First-principles data

Compound & Symmetry & Functional & Raman shift of the strongest line [cm⁻¹] & Strongest Raman peak area as % of total spectral area & Raman scattering efficiency of the most intense mode [×10⁻⁹ per cm per sr] & Total Raman efficiency S_tot [×10⁻⁹ per cm per sr] & ⟨ε∞⟩ & expt. \\
\hline
NaPO3NH3 & P63 & r²SCAN & 3029 & 23 & 69 & 300 & 2.41 & - \\
Ga2Ge2O7 & P21/c & r²SCAN & 350 & 20 & 64 & 320 & 3.35 & - \\
In2 Mg1 O6 Sn1 & R3 & r²SCAN & 636 & 20 & 48 & 240 & 4.02 & - \\
Ca1 Hg1 O2 & R-3m & r²SCAN & 667 & 78 & 790 & 1000 & 3.92 & - \\
LaAlO3 & Imma & r²SCAN & 140 & 50 & 72 & 140 & 4.40 & LaAlO3 (perovskite, R-3c): electronic permittivity 4.51 (single crystal, FTIR reflectivity with factorized TO-LO fit) \\
In2 S1 Se3 Zn1 & P1 & r2SCAN+rVV10 and r2SCAN & 152 & 45 & 3200 & 7100 & 6.55 & - \\
P2 Sr1 Zn2 & P-3m1 & r²SCAN & 86 & 57 & 1400 & 2400 & 9.53 & - \\
Ge1 O2 & Pna21 & r²SCAN & 424 & 74 & 250 & 340 & 2.69 & Ge1 O2 (P42/mnm): electronic permittivity 4.4 (along c) \\
Hf1 Pt1 Sn1 & F-43m & r²SCAN & 153 & 94 & 5500 & 5800 & 14.71 & - \\
ZrO2 & Pca21 & r²SCAN & 121 & 16 & 150 & 960 & 5.04 & ZrO2 (tetragonal, P42/nmc): electronic permittivity 4.9 (average over directions) \\
In1 N4 P1 Zn2 & Pmn21 & r²SCAN & 651 & 28 & 180 & 640 & 5.42 & - \\
Cd1 Sb2 & Pna21 & r2SCAN+rVV10 and r2SCAN & 163 & 29 & 5300 & 18000 & 12.05 & - \\
Sr2TaN3 & Cmc21 & r²SCAN & 403 & 30 & 230 & 790 & 4.88 & - \\
Cd2Ge2AsP3 & C2 & r²SCAN & 243 & 23 & 2300 & 9800 & 11.54 & - \\
larnite (Ca2SiO4) & - & r²SCAN & 855 & 18 & 20 & 110 & 3.10 & - \\
18H-SiC & - & r²SCAN & 787 & 34 & 53 & 160 & 6.62 & SiC (phase not stated): electronic permittivity 6.7 (table mostly at 300 K) \\
F12 Sb2 Zn1 & P-1 & r2SCAN+rVV10 and r2SCAN & 628 & 40 & 70 & 180 & 2.23 & - \\
Ba2 O5 Te1 & C2 & r²SCAN & 695 & 20 & 86 & 420 & 2.98 & - \\
Sr2NF & Fd-3m & r²SCAN & 219 & 72 & 1100 & 1600 & 4.29 & - \\
Cu2 Ga2 S3 Te1 & C2 & r²SCAN & 297 & 32 & 5500 & 17000 & 8.56 & - \\
ordered AlAs0.5P0.5 & I-42d & r²SCAN & 350 & 42 & 290 & 680 & 7.77 & - \\
Ag1 In1 S1 Te1 & I212121 & r2SCAN+rVV10 and r2SCAN & 161 & 40 & 9100 & 23000 & 8.16 & - \\
Cd1 Se3 Zn2 & Cc & r2SCAN+rVV10 and r2SCAN & 57 & 22 & 68 & 310 & 6.47 & - \\
Be1 H4 O4 Sr1 & I41/acd & r²SCAN & 3803 & 38 & 70 & 180 & 2.48 & - \\